DFT results

We ran r2SCAN+rVV10 on rock-salt CdS (Fm-3m) and found that its ρ is 6.00 g/cm^3 and its cohesive energy (E_coh) is 2.95 eV per atom. Measurements on CdS (P63mc) find a cohesive energy of 132 kcal/mol. Measurements on CdS (greenockite, hexagonal, P63mc) find a density of 4.82 g/cm³.

When Rb₃Te (Pnma, no. 62) is calculated with r2SCAN (remark: the magnetic order is undecided), the maximum local magnetic moment is 0.06 μB, the magnetic polarization J is 0.04 T and the absolute value of the spin polarization at E_F is 48 %.

We ran Meep, on r2SCAN with the gap of HSE06 on RhVO4 (P21) (gap: HSE06, wavelength: 365, period: 100, width: 30, height: 150) and found that its WGP extinction ratio at 365 nm is 24.7 dB and its wire-grid transmission for the passed polarisation at 365 nm is 66 %.

We ran r2SCAN on ThZr6Ni7In3PbBi3 (R3) and found that its formation energy per atom is -0.54 eV per atom.

We ran r2SCAN on InS (P2/m, no. 10) and found that its V/N is 24.9 Å3/atom. In experiments on InS (Pnnm), the volume is 23.29 Å³/atom (diffraction).

When Cr₃Rh₂O₁₂ (Pbcn, no. 60) is calculated with r2SCAN+U, the formation energy per atom is -1.43 eV per atom.

When Na₂B₃C₃ (P6₃/mcm, no. 193) is calculated with r2SCAN, the V/N is 10.5 Å3/atom.

We ran PBEsol, from the optical spectrum on Mg₄Pd₅Sn₄ (P4̄3m, no. 215) (wavelength: 633, thickness: 10) and found that its free-carrier plasma frequency ω_p is 5.98 eV.

When BaGaP2N5 (P212121) is calculated with r2SCAN+rVV10, the V/N is 12.7 Å3/atom.

When Na₃AgGaVO₄ (R3m, no. 160) (wavelength: 633, thickness: 10) is calculated with r2SCAN, the spectrally averaged (700–1350 nm) volume-normalised absorption of a small nanosphere in water is 16.6 μm² per μm³ and the imaginary part of the interband dielectric function averaged over 800–2500 nm is 2.2.

When Rb3CuO2 (P41212) is calculated with r2SCAN+U, the ρ is 4.17 g/cm^3 and the E_hull (compound itself excluded from the hull) is 8 meV per atom.

We ran r2SCAN+rVV10 on ordered K₁.₅Na₀.₅MgSiO₄ (C2, no. 5) and found that its V/N is 14.2 Å3/atom.

When ZnGaSbTe (R3m, no. 160) is calculated with HSE06, the formation energy per atom is -0.41 eV per atom.

We ran r2SCAN+rVV10 on Ag₂Sn₂Ge₃P₆ (I4̄2m, no. 121) (temperature: 300) (remark: without scattering by electrons) and found that its largest eigenvalue of κ_lat (r2SCAN, phonon BTE, T = 300 K) is 1.70 W/m-K, its average lattice thermal conductivity κ_L at 300 K without isotope scattering (Boltzmann transport equation, r2SCAN) is 1.61 W/m-K, its lattice thermal conductivity along the a axis at 300 K from the Boltzmann transport equation with r2SCAN is 1.54 W/m-K, its κ_ph(300 K) parallel to b from the Peierls–Boltzmann equation at the r²SCAN level is 1.54 W/m-K and its lattice thermal conductivity along [001] at 300 K obtained by solving the BTE with r2SCAN force constants is 1.70 W/m-K.

We ran r2SCAN+rVV10 on Sr₂MgBi₂ (Cmc2₁, no. 36) and found that its formation energy per atom is -0.97 eV per atom.

When MgHfIr2 (Fm-3m) is calculated with r2SCAN, the V/N is 16.0 Å3/atom.